DFT results

We ran r²SCAN+D4 on neutral Va_Rb in CsRbHgTe (space group F-43m) (32-atom cell) and found that its calculated largest gap near EF is 1.242 eV and its calculated occupied-unoccupied gap is 0.214 eV.

When Mo substituting for Mg in akimotoite (MgSiO3) (space group R-3) (1 in 8) is calculated with B1WC, the calculated largest gap near EF is 3.695 eV, the total spin magnetic moment of the cell is 2 Bohr magnetons and the maximum site-projected spin moment is 1.649 Bohr magnetons. Experimentally, undoped MgSiO3 (enstatite, Pbca) has a band gap of 8.8 eV (300 K, normal-incidence specular reflectance).

We ran LDA on GaAl5N6 (space group P3m1) and found that its calculated largest gap near EF is 3.549 eV and its calculated occupied-unoccupied gap is 3.549 eV.

We ran HSE06 on neutral Va_P (site 6 of 6) in Ga₂B₅P₆Sb (space group R3m) (42-atom cell) and found that its calculated largest gap near EF is 0.309 eV and its calculated occupied-unoccupied gap is 0.000 eV.

We ran LMBJ on zirconium triselenide (space group P2₁/m) and found that its calculated largest gap near EF is 0.796 eV and its calculated occupied-unoccupied gap is 0.796 eV. When it is measured, the optical gap is 1.25 eV (ZrSe3 type).

We ran r2SCAN on neutral Va_Zn in Cd₃ZnO₄ (space group Cmmm) (32-atom cell) and found that its calculated largest gap near EF is 0.523 eV and its calculated occupied-unoccupied gap is 0.000 eV. In the lab, undoped Cd3ZnO4 (alloy, Fm-3m) shows an optical gap of 2.8 eV.

When neutral Feᵢ in silicon dioxide (space group P1) (48-atom cell) is calculated with HSE06, the calculated largest gap near EF is 2.258 eV, the calculated occupied-unoccupied gap is 2.001 eV, the total spin magnetic moment of the cell is 4 Bohr magnetons and the maximum site-projected spin moment is 3.553 Bohr magnetons. As measured, undoped SiO2 (quartz, P3121) has a band gap of 9.0 eV (approximate).

When Ta substituting for Al in AlSb (space group F-43m) (1 in 27) is calculated with DD-RSH-CAM, the calculated largest gap near EF is 1.158 eV, the calculated occupied-unoccupied gap is 1.158 eV, the total spin magnetic moment of the cell is 2 Bohr magnetons and the maximum site-projected spin moment is 1.261 Bohr magnetons. As measured, undoped AlSb (F-43m) has a band gap of 1.6 eV.